DFT results

[GGA-PBEsol] MgSnO₂ [R3m, No. 160]: cell volume per atom = 14.9 A^3/atom
[GGA-PBEsol] A15 Mo3Al [Pm-3n]: cell volume per atom = 14.9 A^3/atom
[r2SCAN meta-GGA] hexagonal HfB₂, at 2.5 GPa: cell volume per atom = 9.8 A^3/atom; vs experimental value: HfB2 (P6/mmm) at ambient pressure: volume 9.90 Å³/atom (diffraction)
[vdW-DF-cx] WMoN₂ [P3m1, No. 156]: cell volume per atom = 11.6 A^3/atom